Calculated properties

Compound; Space group; System; Theory; Remark; Volume per atom [A^3/atom]; observed
Cu3Ti-type Cu₃Sn; -; ε_biax = +0.8% in the (001) plane; PBEsol; -; 13.9; unstrained Cu3Sn (Pmmn): volume = 14.05 Å³/atom (diffraction)
LuSb₂O₄Cl; P4/mmm; -; PET-OMat-S+D3(BJ) (machine-learned potential); -; 15.0; -
V2Ir3Ga; P4/mmm; -; r2SCAN; -; 13.7; -
YInN₂; I-42d; -; LDA; -; 16.1; -
InCu₂PSe₄; I-42m; -; r2SCAN; -; 23.9; -
CuCl₃; C2/m; [001] axis strained uniaxially by -1.2%; rVV10; -; 21.7; -
chalcopyrite ZnGeSb₂; -; -; PBE0; -; 28.6; -
Sr₂PdPtO₆; P312; -; rMS-RPBEl; -; 15.9; -
RuRh₃; P-6m2; -; AM05; -; 13.4; -
Hg₂Zn₂Se₃Te; C2; -; HSE06; -; 27.5; -
BaPb₂F₆; Immm; -; PBEsol; -; 17.8; -
MnZnP₂O₇; C2; -; HISS; -; 11.0; -
Zn₃Mg₂STe₄; R3m; -; SevenNet-l3i5 (machine-learned potential); -; 29.5; -
Ga₆P₂As₃Sb; P-4m2; -; SevenNet-0 (machine-learned potential); -; 23.5; -
NaAcPb2Se4; I4/mmm; -; SevenNet-l3i5 (machine-learned potential); -; 30.1; -
Hf₃TiC₂N₂; P4mm; -; WC; -; 11.4; -
Zr6PtSb2; P-62m; +3.6% biaxial strain in the (11-20) plane; SevenNet-l3i5 (machine-learned potential); -; 22.9; -
WRu₃; Pm-3m; -; N12; -; 14.0; -
HfV3P2; I4mm; -0.75% biaxial strain in the (110) plane; PET-OMAD-S (machine-learned potential); -; 13.5; -
MgHfCoGa; F-43m; -; revTPSS; -; 15.5; -
NaCuS; F-43m; -; HSE06; -; 17.9; -
CaO; P6₃mc; -; rev-vdW-DF2; -; 16.7; CaO (Fm-3m): volume = 13.92 Å³/atom (298 K, diffraction)
Hf₂Ru₆B; Fm-3m; -; HSE06; -; 14.0; -
CaRu₂S₂O₄; C2; -; PBEsol; doubtful; 14.6; -
PdAuMg; I4mm; -; PBEsol; -; 16.1; -
Sr₂CaZn₂P₄; C2/m; -; PBEsol; -; 21.2; -
V₂Se; P4/nmm; -; rVV10; -; 16.4; -
MgZnO2; I41/amd; -; r2SCAN; -; 9.5; -
orthorhombic CaF₂; -; -; r2SCAN; -; 12.3; CaF2 (Fm-3m): volume = 13.59 Å³/atom (diffraction)
InPO₄; I4₁/amd; -; LDA; -; 10.7; InPO4 (Cmcm): volume = 11.75 Å³/atom (diffraction)
ScY2AlO6; C2/m; -; PBEsol; -; 11.2; -
Cs₂TiCl₆; Fm-3m; -; r2SCAN; -; 30.7; volume = 29.64 Å³/atom (diffraction)